Simulation summary

According to r2SCAN+D3(BJ), Se in C2/c (at 2 GPa) has a cell volume per atom of 26.6 Å^3/atom. In experiments on Se (P21/c) at ambient pressure, the volume is 29.25 Å³/atom (150 K, diffraction).
According to rVV10, VWS3Se in P3m1 has a cell volume per atom of 18.9 Å^3/atom.
According to optPBE-vdW, MgTaRu2 in P4/mmm has a cell volume per atom of 15.7 Å^3/atom.
According to r2SCAN, Cd2Hg4S3Se3 in Cm (biaxial ε∥ = -2.4%, (100) plane) has a cell volume per atom of 27.3 Å^3/atom.
At the LAK level, Ag2CdSiS3Te in Cm (+2.4% biaxial strain in the (001) plane) shows a cell volume per atom of 26.2 Å^3/atom.
According to HSE06, Sc2NiIn8 in P4/mmm has a cell volume per atom of 21.8 Å^3/atom.
At the HSE06 level, Sc2Hf3N4 in P-3m1 shows a cell volume per atom of 12.7 Å^3/atom.
According to MS-PBEl, CdGa4Bi4Se in R3m (at a pressure of 4 GPa) has a cell volume per atom of 29.3 Å^3/atom.
According to HSE06, Ti3ZrBi2P2 in P-6m2 (at 2.5 GPa) has a cell volume per atom of 18.8 Å^3/atom.
According to r2SCAN, GaSe2 in P1 (+1.6% uniaxial strain parallel to [100]) has a cell volume per atom of 26.2 Å^3/atom.
According to SevenNet-l3i5 (machine-learned potential), La3TaS7 in Cmcm has a cell volume per atom of 25.0 Å^3/atom.
At the MACE-MPA-0 (machine-learned potential) level, Ba4Pd in Pm-3m shows a cell volume per atom of 54.1 Å^3/atom.
According to r2SCAN, VMnCo4Ga2 in R3m (R3m order with 75% unlike pairs) (remark: doubtful) has a cell volume per atom of 11.7 Å^3/atom.
At the BEEF-vdW level, ZnLuAlTe4 in I-4 shows a cell volume per atom of 36.2 Å^3/atom.
At the SCAN level, TiPdPb in F-43m shows a cell volume per atom of 20.1 Å^3/atom.
According to r2SCAN, BaMgPH in P4/nmm has a cell volume per atom of 22.1 Å^3/atom.
At the BEEF-vdW level, YNi2In in P6_3/mmc shows a cell volume per atom of 18.2 Å^3/atom.
At the Stillinger-Weber (force field) level, Cd2ZnSSe2 in Cmc2_1 (+1.2% uniaxial strain parallel to [100]) shows a cell volume per atom of 25.1 Å^3/atom.
At the PBEsol level, Ti3Pt2NiSi3 in P3m1 shows a cell volume per atom of 15.8 Å^3/atom.
According to PBEsol, Nb3Co2PdSi3 in P3m1 has a cell volume per atom of 15.6 Å^3/atom.
According to HSE06, Nb2C in P-3m1 has a cell volume per atom of 13.9 Å^3/atom.
At the r2SCAN level, ScGaInAlN4 in Pm shows a cell volume per atom of 12.9 Å^3/atom.
According to rev-vdW-DF2, paraguanajuatite (Bi2Se3) (+3% uniaxial strain parallel to [1-100]) has a cell volume per atom of 29.3 Å^3/atom. Experiment gives unstrained Bi2Se3 (R-3m) a volume of 28.38 Å³/atom (diffraction).
At the HSE06 level, Cd6BeS3Te4 in R3m (at a pressure of 2 GPa) shows a cell volume per atom of 28.0 Å^3/atom.